Computed values

* K2PdC2 (space group P-3m1): HSE06@PBE calculated min. direct gap 2.366 eV [measured: smallest direct gap 2.55 eV (powder, diffuse reflectance)]
* cubic Ni2AgSn (space group Fm-3m), biaxially strained by +0.8% in the (111) plane: revPBE density of states at the Fermi energy 0.594 states/eV per atom, Fermi velocity averaged over the Fermi surface 5.986 10⁵ m/s
* tetragonal Cd3BN3 (space group P4/mmm), uniaxial strain ε = +2% along [100]: DFT (PBEsol) calculated E_g 0.00 eV
* tetragonal H (space group I4/mmm), +2.4% strain along [001], no Poisson relaxation: HSE06 hybrid DFT calculated E_g 10.44 eV [measured: unstrained H2 (P63/mmc): band gap 14.5 eV (vacuum-ultraviolet absorption)]
* MgAuBi (space group P4/nmm): PBE+D4 volume per atom 23.9 Å³/atom
* monoclinic SnGeSiN4 (space group Pm): PET-OMat-S (machine-learned potential) volume per atom 13.3 Å³/atom
* tetragonal MoCo2Al (space group P4/mmm): EAM (force field) (remark: doubtful: it relaxed to a cell whose proportions differ from the given one's by over 8%; without LO-TO splitting) highest-frequency Γ mode without LO–TO splitting 282 cm-1
* orthorhombic ThCoGa4 (space group Cmcm), -4.5% strain along [001], no Poisson relaxation: r2SCAN meta-GGA N(E) within ~0.4 eV of E_F 0.375 states/eV per atom, total energy per atom referenced to zero strain 21.60 meV atom⁻¹, uniaxial stress σ (positive in tension) -9.259 GPa
* monoclinic Li2FeCoO4 (space group P2/m): DFT-LDA (remark: doubtful: it includes the strain energy of another functional's geometry) E − E(C2/m) -6.19 meV atom⁻¹
* W2S3Se, sheet: DFT (PBEsol) mean in-plane stiffness (2D Young's modulus) 142.5 N/m
* monoclinic Li4Au3Cu3Ge2 (space group Cm): DFT (PBE) min. Ge–1NN distance 2.446 Å, largest Ge–ligand distance in the first coordination shell 2.609 Å
* rhombohedral Sn2PbSi (space group R3m), uniaxial strain ε = -2% along [0001]: r2SCAN meta-GGA a-axis lattice constant 4.542 Å, length of lattice vector c 21.72 Å, density 6.070 g/cm³, average nearest-neighbor distance ⟨d_NN⟩ 2.676 Å, min. Pb–1NN distance 2.739 Å, largest Pb–ligand distance in the first coordination shell 2.889 Å
* tetragonal ordered Hf0.5Zr0.5Se2 (space group P-4m2): DFT (PBE) lowest zone-center optical phonon frequency (negative if imaginary) -47.21 cm-1
* TlIn2 (space group P6/mmm): MACE-MPA-0 (machine-learned potential) volume per atom 28.9 Å³/atom
* orthorhombic CuCo2O2S2 (space group Imma), +1% strain along [001], no Poisson relaxation: DFT (PBEsol) (remark: doubtful) N(E) within ~0.4 eV of E_F 0.567 states/eV per atom
* WCSe, sheet, +0.75% biaxial strain in its plane: DFT (PBEsol) N(E) within ~0.2 eV of E_F 0.300 states/eV per atom, total energy per atom referenced to zero strain 1.220 meV atom⁻¹, mean normal membrane stress (tension positive) 1.455 N/m
* zinc-blende BP (space group F-43m): PBEsol+D3 volume per atom 11.6 Å³/atom [measured: volume 11.77 Å³/atom (diffraction)]
* WC-type TaN, biaxially strained by -3% in the (0001) plane: MACE-MPA-0 (machine-learned potential) lowest zone-center optical phonon frequency (negative if imaginary) 438.8 cm-1
* Ag2ClBr (space group R-3m), +3% biaxial strain in the (0001) plane: PET-OMat-S (machine-learned potential) total energy per atom referenced to zero strain 5.167 meV atom⁻¹, average in-plane stress (tensile positive) 1.140 GPa
* MgPd2Sn2 (space group P4/nmm), on the lattice of EuPd2Sn2: WC (remark: doubtful) N(E) within ~0.2 eV of E_F 0.422 states/eV per atom
* trigonal Ga6AsN5 (space group P31m), biaxially strained by +0.8% in the (0001) plane: DFT-LDA calculated min. direct gap 0.814 eV
* rhombohedral Na3SbSeS3 (space group R3m), (0001) plane strained biaxially by -2.25%, remaining dimensions unchanged: DFT (PBE) calculated min. direct gap 1.611 eV
* orthorhombic ZrSiO4 (space group Cmmm): DFT-LDA volume per atom 10.0 Å³/atom [measured: ZrSiO4 (I41/amd): volume 10.90 Å³/atom (diffraction)]
* rhombohedral MgGeN2 (space group R3m), biaxially strained by -0.8% in the (0001) plane: DFT (PBEsol) strain perpendicular to the (0001) plane 0.316 %